Compound, Symmetry, System, Theory, Remark, Result, measured
BaFI, P4/nmm, at the lattice parameters of BaFBr, DFT-PBEsol, -, mean distance to the nearest neighbour 2.873 Å; mean distance from the I site to its 9 nearest neighbours 3.439 Å, -
Ta7In, Cmmm, at 6 GPa, DFT-HSE06, -, theoretical band gap 0.00 eV, -
NbFe4Co, F-43m, -, DFT-PBEsol, -, formation energy -0.07 eV per atom, -
Rh2TiGe, Fm-3m, -, DFT-HSE06, -, volume 14.1 Å³ per atom, -
Hf2FeIr2NiAl2, P-4m2, -, DFT-PBEsol, doubtful, largest spin moment on one atom 0.215 μB, -
Fe4Pt3Ag2, C2/m, -, DFT-HSE06, doubtful: it includes the strain energy of another functional's geometry, formation energy -0.18 eV per atom, -
LiFeO2, I4_1/amd, -, DFT-r2SCAN, doubtful: it includes the strain energy of another functional's geometry, formation energy -1.83 eV per atom, "LiFeO2 (alloy, Fm-3m): formation enthalpy -750.7 kJ/mol (solution calorimetry)"
WMn2, Fd-3m, -, vdW-DF3-opt1, -, volume 12.1 Å³ per atom, -
LiPtPd2, P4/mmm, -, DFT-PBEsol, -, theoretical band gap 0.00 eV, -
Ga4AlP5, I-4m2, -, DFT-r2SCAN, -, density 3.772 g/cm³; mean distance to the nearest neighbour 2.361 Å; lattice constant a 3.858 Å; lattice constant c 27.26 Å; mean distance from the Ga site to its 4 nearest neighbours 2.361 Å, -
Zr2ZnO, Cmcm, -, N12, doubtful: it includes the strain energy of another functional's geometry, formation energy -1.37 eV per atom, -
Ca2NiN2, C2/m, uniaxially strained by -1% along [010], HISS, doubtful, theoretical smallest direct gap 0.877 eV, -
FeIr2Zn, P4/mmm, +2% (001) biaxial strain, optB88-vdW, -, density of states within about 0.4 eV of the Fermi level 0.838 states/eV per atom; largest spin moment on one atom 2.489 μB, -
Sn2H2Cl4, P21/c, -, PET-MAD-S 1.6 (machine-learned potential), doubtful: it includes the strain energy of another functional's geometry, formation energy -0.62 eV per atom, -
CdSnSeTe, -, "two-dimensional structure, biaxially strained in plane by +1%", DFT (LDA), doubtful, electron affinity 4.62 eV, -
Ca8Pd6CuAg, Fmm2, -, vdW-DF, -, density of states within about 0.4 eV of the Fermi level 0.371 states/eV per atom, -
C4H10N2O4, P2_1/c, -, HSE06+D3(BJ), -, formation energy -0.65 eV per atom, "formation enthalpy -528.4 kJ/mol for C2H5NO2, or -0.5476 eV/atom (298.15 K, Active Thermochemical Tables evaluation)"
Cu2Sn2P3Sb, C2, -, DFT-PBEsol, -, volume 22.5 Å³ per atom, -
Mg7CdO8, R-3m, -, DFT-PBEsol, -, hole mass (harmonic mean over directions) 3.699 m_e, -
Sc4C2SbAs, P-6m2, +1% (11-20) biaxial strain, DFT-r2SCAN, -, volume 17.5 Å³ per atom, -
SrSiNbVO8, P3, -, mBEEF, -, electron effective mass 4.63 electron masses, -
Hf2Mn, I4/mmm, -, DFT-HSE06, -, elastic Debye temperature 303.8 K, -
Ge3AsO4F3, R3, under 4 GPa pressure, MACE-MPA-0 (machine-learned potential), -, volume 14.9 Å³ per atom, -
Sc4ZrFe5, P4/mmm, under 4 GPa pressure, r2SCAN+rVV10, doubtful, theoretical band gap 0.00 eV, -
W2CoNiSi2, R-3m, at the lattice parameters of Ta2CoNiSi2, DFT-PBEsol, -, density of states within about 0.2 eV of the Fermi level 1.032 states/eV per atom, -
Ga4AlInN6, R3, -, DD-RSH-CAM, -, theoretical band gap 3.31 eV, -
Ni3AuIn2, P6/mmm, -1.6% (0001) biaxial strain, DFT-r2SCAN, -, "density of states within about 0.2 eV of the Fermi level 0.767 states/eV per atom; energy relative to the unstrained cell 7.305 meV/atom; mean in-plane stress, positive in tension -4.623 GPa", -
PbCd2SSe2, Cm, -, SCAN, doubtful, hole mass (harmonic mean over directions) 0.970 m_e, -
Ca2Ti2SnO8, C2/m, "+3% [001] uniaxial strain, lateral dimensions fixed", DFT-PBEsol, -, "hole mass (harmonic mean over directions) 2.508 m_e; uniaxial stress, positive in tension 7.178 GPa", -
Mo2GaC MAX phase, P6_3/mmc, -, PBEsol+DMFT, -, largest lasting moment of a d shell in the paramagnet 0.106 μB; largest instantaneous moment of a d shell 1.746 μB; mass enhancement of the quasiparticles 1.098, -
Mg2Pt9Ni, P4/mmm, -, DFT-HSE06, -, volume 14.7 Å³ per atom, -
Cs2MnF6, P-3m1, +1% biaxial strain in the (0001) plane, PET-OMat-S (machine-learned potential), -, "energy relative to the unstrained cell 0.479 meV/atom; mean in-plane stress, positive in tension 0.411 GPa", -